We ran r²SCAN on Cu4AgLi5 (#65) (-2.25% [100] uniaxial strain) (remark: without LO-TO splitting) and found that its highest phonon wavenumber at q = 0 (without LO–TO splitting) is 453 cm-1.
We ran r²SCAN on ZrTiPt2Si2 (P-4m2) (-2.4% biaxial strain in the (100) plane) (remark: doubtful) and found that its one-third of the trace of the high-frequency dielectric tensor is 15.73 and its direction-averaged n(0) is 3.966.
When PtMoTiHf (#99) is calculated with PBEsol, the c13 is 130.8 GPa, the c33 is 323.2 GPa, the c44 is 57.74 GPa, the ν_VRH is 0.343, the polycrystalline longitudinal elastic wave velocity v_l is 4.664 km/s and the transverse elastic wave velocity in the polycrystal is 2.282 km/s.
We ran GW (G0W0@r²SCAN) on B1 magnesium telluride (at 2 gigapascals) and found that its calculated band-gap energy is 1.55 eV. Experimentally, MgTe (F-43m) at ambient pressure has a band gap of 3.5 eV (quoted in the Experimental column of Table 1).
We ran r²SCAN on Ca4P2O (#139) and found that its Voigt–Reuss–Hill shear modulus is 48.31 GPa, its E_VRH is 116.7 GPa, its c11 is 150.1 GPa, its c12 is 20.98 GPa and its c13 is 31.83 GPa.
When HGaO2 (R3m) is calculated with r²SCAN, the volume per atom is 8.8 Å^3/atom. Measurements on HGaO2 (Pnma) find a volume of 8.21 Å³/atom (303 K, diffraction).
When W4Ti5 (#164) (in the V5W4 lattice) is calculated with HSE06, the density of states within about 0.2 eV of the Fermi energy is 0.899 states/eV per atom.
We ran r²SCAN+SOC on AlGeSb (P-3m1) and found that its volume per atom is 27.8 Å^3/atom.
We ran PBEsol on Al3CuNiPt (#99) and found that its volume per atom is 13.0 Å^3/atom.
When Pb2Ni2BaO7 (#139) is calculated with PBEsol+DMFT (remark: not the ground state), the maximum long-time d-shell magnetic moment in the paramagnetic phase is 1.887 μB and the instantaneous d-shell moment (maximum over sites) is 1.918 μB.
We ran r²SCAN on In3Ag2Ir (#10) and found that its D_calc is 10.92 g/cm³, its mean NN distance is 2.812 Å, its unit-cell parameter a is 4.784 Å, its cell parameter along the b axis is 3.094 Å, its unit-cell parameter c is 7.744 Å and its conventional-cell β is 93.18 degrees.
When Al2InAs2P (#6) is calculated with rSCAN (remark: doubtful), the conduction-band effective mass is 0.33 m_e.
When In3PtRh2Mg3 (#189) is calculated with PBEsol, the density of states within about 0.2 eV of the Fermi energy is 0.460 states/eV per atom, the Voigt–Reuss–Hill shear modulus is 43.64 GPa, the E_VRH is 115.2 GPa, the c11 is 180.9 GPa, the c12 is 87.92 GPa and the c13 is 79.35 GPa.
We ran HSE06 on Pb2Sn2Se2STe (Cm) and found that its volume per atom is 29.2 Å^3/atom.
We ran r²SCAN-L on AlCoIrHf (#216) and found that its formation energy is -0.86 eV/atom.
We ran PBEsol on Zr2CuSb3 (#115) and found that its c33 is 170.2 GPa, its c44 is 41.30 GPa, its ν_VRH is 0.291, its polycrystalline longitudinal elastic wave velocity v_l is 4.650 km/s, its transverse elastic wave velocity in the polycrystal is 2.526 km/s and its elastic Debye temperature θ_D is 302.0 K.
We ran r²SCAN+D3(BJ) on HfSe2Br2 (#12) and found that its conduction-band effective mass is 0.54 m_e.
When ZrBe (#63) is calculated with SCAN, the formation energy is -0.09 eV/atom.
When MnIr (Pmma) is calculated with PBEsol, the volume per atom is 12.4 Å^3/atom. When MnIr (P4/mmm) is measured, the volume is 13.53 Å³/atom (diffraction).
We ran LDA on Ga2Cu3Ag (#156) and found that its density of states within about 0.2 eV of the Fermi energy is 0.296 states/eV per atom.
When VO2F (Imma) is calculated with r²SCAN, the volume per atom is 12.4 Å^3/atom.
We ran GLLB-SC on BeTe (F-43m) (+1% biaxial strain in the (111) plane) and found that its calculated band-gap energy is 3.14 eV. Experimentally, unstrained BeTe (zinc blende, F-43m) has a band gap of 2.8 eV (300 K, indirect, optical reflection).
When ZnCu2Sc3 (#123) (+1% [110] uniaxial strain) is calculated with MACE-MPA-0 (machine-learned potential), the energy relative to the unstrained structure is 0.613 meV per atom and the σ_uniaxial (tensile > 0) is 1.109 GPa.
We ran MS2 on ZnIn2MgF6 (#225) and found that its volume per atom is 13.7 Å^3/atom.